DFT results

[r²SCAN+D3(BJ)] fcc Ir in Fm-3m, -2.25% uniaxial strain along [111]: density of states within about 0.2 eV of the Fermi level = 0.861 states/eV per atom, mean Fermi velocity = 8.278 10⁵ m/s, Drude plasma energy (mean over directions) = 10.99 eV, Drude plasma energy (in the basal plane) = 10.99 eV, Drude plasma energy (along c) = 10.98 eV, resistivity times mean free path, ρλ (mean over directions) = 3.694 10⁻¹⁶ Ω m²; vs measured: Ir (Fm-3m): product of resistivity and mean free path = 3.8 10⁻¹⁶ Ω m² (film, 295 K, by Fuchs' model, Fuchs-Sondheimer fit of resistivity against thickness)
[r2SCAN meta-GGA] CaZnAg4 in F-43m, cell parameters taken from CaMgAg4: density of states within about 0.2 eV of the Fermi level = 0.466 states/eV per atom, Drude plasma energy (mean over directions) = 5.830 eV, resistivity times mean free path, ρλ (mean over directions) = 11.81 10⁻¹⁶ Ω m²
[MS0] HfAuZn in P-6m2: density of states within about 0.2 eV of the Fermi level = 0.540 states/eV per atom, mean Fermi velocity = 5.896 10⁵ m/s
[r2SCAN meta-GGA] HfSn2 in Cmcm, (001) in-plane biaxial strain of -1.5%: density of states within about 0.2 eV of the Fermi level = 0.331 states/eV per atom, energy relative to the unstrained cell = 4.172 meV/atom, mean in-plane stress, positive in tension = -1.895 GPa
[r2SCAN meta-GGA] Ni2Si in Fm-3m: density of states within about 0.2 eV of the Fermi level = 0.664 states/eV per atom, mean Fermi velocity = 4.405 10⁵ m/s
[r²SCAN+SOC] BaAgSi in P63/mmc: density of states within about 0.2 eV of the Fermi level = 0.758 states/eV per atom
[DFT (PBEsol)] La3GaO in Pm-3m: density of states within about 0.2 eV of the Fermi level = 0.630 states/eV per atom, shear modulus (Hill average) = 37.67 GPa, Young's modulus (Hill average) = 96.78 GPa, elastic constant C11 = 144.3 GPa, elastic constant C12 = 40.12 GPa, elastic constant C44 = 30.25 GPa
[WC] CaCu3Ge in P4mm: density of states within about 0.2 eV of the Fermi level = 0.419 states/eV per atom